Calculated properties

formula & symmetry & case & method & remark & calculated band gap E$_{g}$ [eV] & lab value \\
\hline
TaZnPtNi & I-4m2 & - & HSE06 & - & 0.0 & - \\
thortveitite-type In2Ge2O7 & C2/m & +1% biaxial strain in the (001) plane & r2SCAN & - & 2.7 & unstrained In2Ge2O7 (C2/m): band gap = 4.43 eV \\
Pt$_{2}$S$_{2}$SeTe & P1, #1 & - & rVV10 & - & 0.0 & - \\
SnC$_{6}$Si & P3m1, #156 & - & HSE06 & - & 0.0 & - \\
AlBN$_{2}$ & Pm, #6 & +2% uniaxial strain along [100] & LDA & - & 1.4 & - \\
Al$_{2}$SeSBr$_{2}$ & P$\bar{1}$, #2 & - & optB88-vdW & - & 3.1 & - \\
In3Al2P5 & R3m & - & HSE06 & - & 1.9 & In3Al2P5 (alloy, P63mc): band gap = 2.23 eV (nanostructure, 300 K, photoluminescence) \\
AlMn$_{3}$Cr$_{2}$ & P4/mmm, #123 & at 20 GPa & rSCAN & - & 0.0 & - \\
Cd$_{2}$Sn$_{2}$As$_{2}$BiSb & C2, #5 & at 0.5 GPa & r2SCAN & doubtful: the gap is so narrow that the bands may be crossed or inverted & 0.0 & - \\
BaTl2Te4 & Cccm & - & HSE06 & - & 0.7 & - \\
InLuSe$_{2}$ & R3m, #160 & - & r²SCAN0 & - & 1.8 & - \\
PtZrHfS$_{6}$ & P3m1, #156 & - & GLLB-SC & - & 1.4 & - \\
MgInAlSe4 & I-4 & - & HSE06 & - & 2.8 & - \\
Zr$_{3}$GeO$_{8}$ & P$\bar{4}$3m, #215 & - & r2SCAN & - & 4.5 & - \\
BeNaAs & P$\bar{6}$m2, #187 & on the lattice of NaBeP & LDA & - & 0.3 & - \\
Al$_{4}$RuNbTi$_{2}$ & Pmmm, #47 & - & HSE12 & - & 0.0 & - \\
orthorhombic AlYO$_{3}$ & - & -2.4% biaxial strain in the (001) plane & HSE06 & - & 7.1 & - \\
CrY$_{2}$N & R$\bar{3}$m, #166 & +1.5% biaxial strain in the (0001) plane & HSE06 & - & 0.0 & - \\
Sn$_{2}$K$_{2}$Se$_{5}$S & P1, #1 & - & HSE06 & - & 1.9 & - \\
Nb5Mo & P4/mmm & - & r²SCAN-L & - & 0.0 & - \\
In$_{3}$AlN$_{4}$ & P$\bar{4}$3m, #215 & - & HSE06 & - & 1.5 & - \\
Li2MgZnH6 & R3 & - & GW (G₀W₀@PBE) & - & 4.0 & - \\
Zn$_{2}$Fe$_{2}$OTe$_{3}$ & C222, #21 & - & HSE06 & doubtful: it relaxed to a cell whose proportions differ from the given one's by over 8% & 1.6 & - \\
InKS$_{2}$ & I$\bar{4}$m2, #119 & - & r2SCAN & - & 2.0 & - \\